beta-BiI (C2/m)
functional: rev-vdW-DF2
calculated band gap: 0.58 eV
observed: band gap 0.14 eV (ARPES on cleaved)